DFT results

[SevenNet-l3i5 (machine-learned potential)] TiTaMo2 (space group Pmmm): G_Hill = 37.17 GPa, Young's modulus E in the Hill approximation = 104.8 GPa, ν (Hill average) = 0.409, speed of sound (longitudinal, polycrystalline) = 4.779 km s⁻¹, vt (polycrystal) = 1.874 km s⁻¹, θD from elastic constants = 248.4 K
[mTASK] CaMgSn2O6 (calcium magnesium tin oxide) (space group No. 146) (remark: doubtful): harmonic average of the effective mass of holes over crystal directions = 3.961 m0
[HSE06+D3(BJ)] SiP (space group No. 166): computed minimum direct band gap = 2.621 eV; vs observed: SiP (Cmc21): band gap = 1.71 eV
[HSE] Co3Ni intermetallic (space group No. 221): electronic DOS in a window of about ±0.2 eV centered on the Fermi energy = 0.409 states/eV per atom, spin polarization around the Fermi energy = -36.76 %, maximum spin magnetic moment on a single atom = 2.079 Bohr magnetons
[Tersoff (force field)] Ge3Si7 (space group No. 44), -0.5% uniaxial strain along [010]: energy relative to the unstrained structure = 0.237 meV atom⁻¹, uniaxial stress (+ tensile, − compressive) = -0.722 GPa
[HSE] InAl4N2P3 (space group No. 160), +3% biaxial strain in the (10-10) plane, other dimensions held: computed Eg = 0.23 eV
[rVV10] V2TeSe3 (space group No. 164): electronic DOS in a window of about ±0.4 eV centered on the Fermi energy = 0.714 states/eV per atom, spin polarization around the Fermi energy = 25.48 %, G_Hill = 21.70 GPa, Young's modulus E in the Hill approximation = 54.34 GPa, single-crystal elastic constant C11 = 97.15 GPa, single-crystal elastic constant C12 = 20.10 GPa
[GGA-PBEsol] LaPd2Al intermetallic (space group No. 194): B0 = 94 GPa
[GGA-PBEsol] BaZn2SiGe (space group No. 44): B0 = 62 GPa
[GGA-PBEsol] CdGa4P4Se (space group No. 160), +0.5% uniaxial strain along [0001]: energy relative to the unstrained structure = 0.238 meV atom⁻¹, uniaxial stress (+ tensile, − compressive) = 0.714 GPa
[HSE] Ca4Zn (space group I4/mmm), on the lattice of Sr4Zn: lowest zone-center optical phonon frequency (negative if imaginary) = 46.04 cm⁻¹
[r2SCAN+D3(BJ)] Sc4SSeTe4 (space group No. 6): average nearest-neighbor distance at the 6-coordinate Sc site = 2.860 Å
[GGA-PBEsol] AgCu2SbTe4 (space group I-42m), -1.5% biaxial strain in the (110) plane: electronic DOS in a window of about ±0.2 eV centered on the Fermi energy = 0.260 states/eV per atom, energy relative to the unstrained structure = 3.262 meV atom⁻¹, average in-plane stress (tensile positive) = -1.238 GPa
[SCAN+rVV10] Ca3PBr3 (space group No. 221): computed Eg = 1.97 eV
[SevenNet-l3i5+D3(BJ) (machine-learned potential)] BeZnTe2 (beryllium zinc telluride) (space group No. 31): average volume per atom = 24.8 Å3/atom
[SevenNet-0 (machine-learned potential)] TaZn3 (space group P4/mmm) (remark: doubtful: it relaxed to a cell whose proportions differ from the given one's by over 8%): heat of formation = -0.12 eV/atom